Calculated properties

1. NbVO₂Br₄ (No. 5): r2SCAN+rVV10 theoretical density 4.59 g/cm3, formation energy with respect to competing phases 94 meV/atom, cohesive energy 4.59 eV/atom
2. SnCl₂F₂ (No. 139): rev-vdW-DF2 theoretical density 3.11 g/cm3, formation energy with respect to competing phases -26 meV/atom
3. Cs₃In₄Bi₄ (No. 139): DFT (PBE) magnetic moment per atom 0.00 μ_B/atom
4. Pr2O3 (P-4m2): r2SCAN meta-GGA ΔE_f -3.35 eV/atom [measured: Pr2O3 (P-3m1): formation enthalpy = -1810 kJ/mol (powder, 298.15 K, assessed solution calorimetry)]